First-principles data

formula, space group, system, functional, volume [Å³ per atom], lab value
trigonal NaCdNiF₆, "P-31c, trigonal", -, PBE+U, 13, -
NiSi2, I4/mcm, +1.6% biaxial strain in the (001) plane, DFT-PBEsol, 13, unstrained NiSi2 (Fm-3m): volume 13.17 Å³/atom (diffraction)
hexagonal Pr₂Fe₁₂P₇, "P-6, hexagonal", -, DFT-PBE, 12, -
orthorhombic PbMnCl₆, "Pmma, orthorhombic", -, DFT (LDA), 24, -